Simulation summary

compound, space group, theory, remark, Pugh ratio (K/G), longitudinal sound velocity vL [km/s], shear sound velocity [km/s], Debye-averaged speed of sound [km/s], θD [K], lower limit of lattice thermal conductivity [W/m·K], observed
Sr4LaMn5O13, Pm, r2SCAN+U, -, 1.66, 6.57, 3.80, 4.22, 540, 1.5, -
AuCaTe3Y, "P21/m, #11", r2SCAN+rVV10, -, 2.11, 3.22, 1.74, 1.94, 187, 0.39, -
C17H14CoN2O4, P-1, r2SCAN+rVV10, -, 2.96, 4.00, 1.93, 2.17, 311, 1.0, -
IrSSi, "P21, #4", r2SCAN, -, 1.59, 6.06, 3.54, 3.93, 466, 1.2, -
Mo2Si3Ta2W, "Ibam, #72", r2SCAN, "metallic, and in good metals electrons carry most of the heat", 1.85, 6.11, 3.42, 3.81, 461, 1.2, -
AsP, R-3m, r2SCAN+rVV10, "metallic, and in good metals electrons carry most of the heat", 1.46, 4.21, 2.52, 2.79, 304, 0.69, -
Cu4Ge2Mg3, "P-62m, #189", r2SCAN, "metallic, and in good metals electrons carry most of the heat", 2.68, 4.91, 2.45, 2.75, 329, 0.88, -
CdI2-type hafnium ditelluride, -, r2SCAN+rVV10, -, 1.31, 2.68, 1.65, 1.82, 172, 0.34, -
Ba2LaO6Zr, "C2/m, #12", r2SCAN, "metallic, and in good metals electrons carry most of the heat", 2.52, 5.19, 2.64, 2.96, 344, 0.89, -
La4O8S4Ti3, "C2, #5", r2SCAN, -, 1.86, 5.64, 3.16, 3.52, 414, 1.0, -
CuF5Ni, "P-1, #2", r2SCAN+U, -, 1.67, 4.58, 2.64, 2.93, 379, 1.0, -
GeIrTi, "Pnma, #62", r2SCAN, "metallic, and in good metals electrons carry most of the heat", 2.51, 5.26, 2.68, 3.01, 361, 0.96, "Debye temperature = 399 K (polycrystal, calorimetric, T^3 term of low-temperature specific heat)"